| Crystal | Space group | System | Functional | Calculated smallest direct gap [eV] | lab value |
|---|---|---|---|---|---|
| K₂SCl₄Br₂ | I4/m, tetragonal | (101) facet, d_slab = 5.7 Å | HSEsol | 3.091 | - |
| CdCaBaSb₂ | Cmc2₁, orthorhombic | - | HSE06 | 1.075 | - |
| Ga₆PAs₅ | C2, monoclinic | - | r²SCAN+SOC | 1.020 | - |
| Pb₂SeTe | Pmn2₁, orthorhombic | (100) facet, d_slab = 9.1 Å | HISS | 1.532 | bulk PbSe0.5Te0.5 (alloy, Fm-3m): band gap 0.3 eV (300 K, optical gap) |
| Al₃GaAs₃Sb | P3m1, trigonal | (11-20) facet, d_slab = 6.1 Å | HISS | 1.506 | - |
| HgAg₂GeSe₂Te₂ | Fmm2, orthorhombic | (110) facet, d_slab = 9.2 Å | r2SCAN | 1.307 | - |
| CdGePAs | Cc, monoclinic | (010) facet, d_slab = 4.1 Å | PBEsol+D3(BJ) | 1.077 | - |
| Pb4SnSSe4 | C2/m | (100) surface, 12.3 Å film | LDA | 0.773 | - |
| Cd3HgTe4 | P3m1 | - | HISS | 1.247 | Cd0.75Hg0.25Te (alloy, F-43m): optical gap 1.15 eV (film, electrodeposited as x = 0.72, annealed at 300 C with Hg loss, optical absorption) |
| LuH2O2Cl | P21/m | (010) surface, 6.9 Å film | HSE06 | 5.954 | - |
| BiLaO₂Se | P2₁/m, monoclinic | (010) facet, d_slab = 8.1 Å | PBEsol+D3 | 2.273 | - |
| SbSeCl | P63mc | sheet, 2 layers | evGW0@r²SCAN | 1.988 | - |
| BiCuCa | P6₃mc, hexagonal | (10-10) facet, d_slab = 4.0 Å | HSE12+SOC | 1.036 | - |
| InNa₅S₄ | P2₁/m, monoclinic | (001) facet, d_slab = 15.6 Å | r²SCAN+D3(BJ) | 2.723 | - |
| SnInTe | R-3m, rhombohedral | - | HSE06+D3(BJ) | 0.281 | - |
| BiSbTe₃ | Pmn2₁, orthorhombic | 2D sheet, number of layers: 1 | HSE06+D3 | 1.348 | - |
| Bi3SeS3 | P21/m | (010) surface, 7.7 Å film | PBEsol | 0.506 | - |
| Zn₂SeTe | I-42d, tetragonal | - | HSE06 | 2.131 | ZnSe0.5Te0.5 (alloy, F-43m): band gap 2.3 eV |
| CdLiCsO₂ | P-1, triclinic | (010) facet, d_slab = 5.6 Å | SCAN+rVV10 | 1.779 | - |
| ZnCdMg₂O₄ | P3m1, trigonal | - | HSEsol | 2.165 | - |
| Cs2AgIrCl6 | Fm-3m | (110) surface, 14.2 Å film | sX-LDA | 1.737 | - |
| Sn₂PbTe₃ | Immm, orthorhombic | - | SCAN | 0.213 | - |
| RuOsP₄ | P2/m, monoclinic | (110) facet, d_slab = 5.0 Å | HSEsol+SOC | 0.933 | - |
| Mg2ZrO4 | C2/m | - | HISS+SOC | 6.448 | - |